DFT results

With RPBE, we obtain for Zn5S3Se2(11-20) surface in R3m (3.9 Å thick) an ionization energy of 6.06 eV.
Calculations on a two-dimensional crystal of InGaSe2 in P-3m1 (3-layer stack) with LDA (remark: doubtful) yield an ionization energy of 5.78 eV.
With PBEsol, we obtain for a two-dimensional crystal of SnPtSe3S an ionization energy of 5.51 eV.
Calculations on Mg2CdZnO4(11-20) surface in R3m (6.2 Å thick) with PBE+D3(BJ) yield an ionization energy of 5.10 eV.
With r²SCAN, we obtain for Sn3Si2CGe4(100) surface in Imm2 (4.0 Å thick) an ionization energy of 4.81 eV.
Calculations on YSc3InN5(010) surface in Imm2 (9.2 Å thick) with r²SCAN yield an ionization energy of 3.85 eV.
With LDA, we obtain for a sheet of As2S3 in P-1 (2 layers) an ionization energy of 5.43 eV.
Calculations on rutile germanium(IV) oxide(100) surface (6.6 Å thick) with PBE yield an ionization energy of 8.53 eV.
With revPBE, we obtain for YSc4N5(100) surface in C2/m (14.1 Å thick) an ionization energy of 3.30 eV.
Calculations on a sheet of Mo2S3Se in C2/m (2 layers) with HSE06@PBE yield an ionization energy of 5.16 eV.
With PBEsol, we obtain for LaSi2NbO8(100) surface in I-4m2 (10.3 Å thick) an ionization energy of 6.96 eV.
Calculations on a two-dimensional crystal of WSeTe in P6_3mc (3-layer stack) with PBE (remark: doubtful) yield an ionization energy of 5.29 eV.
Calculations on the (110) surface of chalcopyrite AgGaS2 in I-42d (4.0 Å film) with HSE06@PBE yield an ionization energy of 7.10 eV.
With PBEsol, we obtain for chalcopyrite zinc germanium diarsenide(110) surface (6.1 Å thick) an ionization energy of 5.00 eV.
With PBE, we obtain for the (100) surface plane of strontium dibromide (SrBr2) in Pnma (5.8 Å thick) an ionization energy of 6.91 eV.
Calculations on the (11-20) surface of InGaAsSb in R3m (4.3 Å film) with RPBE yield an ionization energy of 4.81 eV.
With r²SCAN, we obtain for rock-salt lead monotelluride(001) surface in Fm-3m (16.1 Å thick) an ionization energy of 4.62 eV. When PbTe (Fm-3m) is measured, the ionisation energy is 5 eV (photoemission threshold).
Calculations on MgHg3ZnTe5(100) surface in Imm2 (6.8 Å thick) with PBEsol yield an ionization energy of 5.00 eV.
With PBEsol, we obtain for SiGe(11-20) surface in R-3m (H-capped slab of thickness 5.9 Å) an ionization energy of 4.69 eV.
Calculations on a sheet of Pt4SeS7 in P3m1 (2 layers) with PBE+D3(BJ) (remark: doubtful) yield an ionization energy of 5.54 eV.
With PBE+D3(BJ), we obtain for a two-dimensional crystal of W2MoS6 in Cm (2-layer stack) (remark: doubtful) an ionization energy of 5.26 eV.
With PBE, we obtain for CsK3Cl4(11-20) surface in R-3m (6.9 Å thick) an ionization energy of 5.52 eV.
Calculations on a sheet of GaS in R3m (4 layers) with PBE+D3(BJ) yield an ionization energy of 5.70 eV. In experiments on GaS (P63/mmc), the ionisation energy is 6.5 eV (ultraviolet photoemission in ultrahigh vacuum).
Calculations on the (11-20) surface plane of lanthanum yttriate (LaYO3) in P-3m1 (7.5 Å thick) with HSE06 yield an ionization energy of 4.94 eV.